formula & symmetry & system & functional & remark & result & experiment \\
\hline
GaAlS$_2$Se(010) slab & #8 & 5.6 Å film & r2SCAN & doubtful: the cells may differ in a second way, such as a distortion that only some of them made, so their differences needn't come from the stated change & conduction band minimum below the vacuum level 3.95 eV & - \\
Hg$_4$STe$_3$ & #115 & - & SOGGA & - & E$_{form}$ -0.11 eV/atom & - \\
CuAu3In5Sn3 & Cm & - & r2SCAN & - & crystal density 9.337 g cm⁻³; mean nearest-neighbour distance 2.786 Å; length of lattice vector a 9.273 Å; b lattice parameter 9.266 Å; c 8.030 Å; lattice parameter β (conventional cell) 125.2 ° & - \\
gamma-Mg$_2$GeO$_4$ & - & - & mBJ & - & harmonic average of the effective mass of holes over crystal directions 1.095 m_e & - \\
RbFeSe$_2$ & #15 & - & HSE06 & - & length of lattice vector a 7.644 Å; b lattice parameter 12.32 Å; c 5.827 Å & a = 7.476, b = 12.1, c = 5.666 Å (295 K, powder X-ray diffraction, on the paper's own axes) \\
Nb$_2$Pt$_9$Au & #123 & neutral $\mathrm{Pt_{Nb}}$ center, 24-atom cell & HSE06 & - & density of states within about 0.4 eV of the Fermi energy 0.653 states/eV per atom & - \\
Au$_5$Ag$_6$Zn(001) slab & #71 & 6.0 Å film & BEEF-vdW & - & calculated bandgap energy 0.00 eV & - \\
Cu$_7$Zn$_2$ & #189 & - & optPBE-vdW & - & density of states within about 0.4 eV of the Fermi energy 0.281 states/eV per atom & - \\
Sr2ScBiO6 & R-3 & (11-20) surface, 5.8 Å film & HSE06 & - & mean nearest-neighbour distance 2.078 Å; separation of the film's two opposite outermost atomic planes 5.120 Å; minimum nearest-neighbour distance 1.893 Å & - \\
FeIr$_5$In$_4$ & #123 & - & PBEsol & - & mean atomic volume 15.9 Å³/atom & - \\
Pt$_7$Cu$_5$(010) slab & #12 & 4.0 Å film & PET-OMat-S (machine-learned potential) & - & surface formation energy 1.92 J/m^2 & - \\
Sr$_2$Nb$_2$O$_7$ & #36 & - & SOGGA11 & doubtful: it includes the strain energy of another functional's geometry & E$_{form}$ -2.58 eV/atom & - \\
Y$_3$C$_2$(11$\bar{2}$0) slab & #164 & 3.6 Å film & SG4 & - & calculated bandgap energy 0.00 eV & - \\
Ti$_5$Pt$_4$Pd & #123 & - & r2SCAN & - & E$_{form}$ -0.88 eV/atom & - \\
Sc5Ir6Sn & C2/m & Ti substituting for Sc (site 2 of 3), 1 in 10 & HSE06 & - & density of states within about 0.4 eV of the Fermi energy 0.216 states/eV per atom & - \\
Li$_2$PdBr$_6$ & #162 & - & r2SCAN+D3(BJ) & - & E$_{form}$ -1.14 eV/atom & - \\
Zr5Sn3 & P63/mcm & Cd substituting for Sn, 1 in 12 & HSE06 & - & density of states within about 0.4 eV of the Fermi energy 0.442 states/eV per atom & - \\
Cs$_2$MoOF$_5$ & #107 & - & r2SCAN+D3(BJ) & doubtful: it includes the strain energy of another functional's geometry & E$_{form}$ -2.91 eV/atom & - \\
Te2As2Se & R-3m & sheet, 2 layers & HSE06+D3 & - & conduction band minimum below the vacuum level 4.00 eV & - \\
Ga$_7$AlP$_2$Sb$_6$ & #8 & $\mathrm{Ge_{Ga}}$ center (site 4 of 7), 1 in 21 & r2SCAN & - & substitutional energy 1.30 eV & - \\
Ag$_2$In$_2$S$_3$Te & #5 & $\mathrm{As_{S}}$ center (site 2 of 2), 1 in 12 & OFR2 & - & net spin magnetisation per cell 1 μB; largest atomic spin magnetic moment 0.220 μB & - \\
SrAu$_3$Sn$_2$(100) slab & #12 & 8.3 Å film & PBEsol & doubtful & density of states within about 0.2 eV of the Fermi energy 0.313 states/eV per atom & - \\
NbMo$_4$(110) slab & #87 & 15.0 Å film & PBEsol & - & electron work function 3.95 eV & - \\
SnSiS$_2$Te$_2$ & #4 & - & rev-vdW-DF2 & - & electron effective mass m* 1.41 m_e & - \\
V$_5$Mo$_4$ & #139 & - & r2SCAN & - & density of states within about 0.4 eV of the Fermi energy 0.949 states/eV per atom & - \\
Hf$_2$ZnC & #194 & - & r2SCAN+SOC & - & density of states within about 0.2 eV of the Fermi energy 0.466 states/eV per atom & - \\
YbHg$_2$ & - & (11$\bar{2}$0)-oriented film, about 10 Å thick, with Ag for the outermost Hg & TASK & - & electron work function 3.06 eV & - \\
Co5Pd & P-3m1 & (11-20) surface, 7.6 Å film & HISS & doubtful: the cells may be in different spin or electronic states, so their differences needn't come from the stated change & net spin moment 1.72 Bohr magnetons per atom & - \\
Y$_4$Al$_2$O(100) slab & #139 & 4.5 Å film & SOGGA & - & electron work function 2.75 eV & - \\
rock-salt SnAs & Fm-3m & neutral As vacancy, 32-atom cell & r2SCAN & - & average outward displacement of the defect's nearest neighbors 0.044 Å; largest host-atom relaxation distance 0.044 Å & - \\
HfTi3Mo4N4 & I4mm & - & MVS & - & density of states within about 0.4 eV of the Fermi energy 0.500 states/eV per atom & - \\
Ta$_3$Ni & #223 & - & optB88-vdW & - & density of states within about 0.4 eV of the Fermi energy 1.012 states/eV per atom & - \\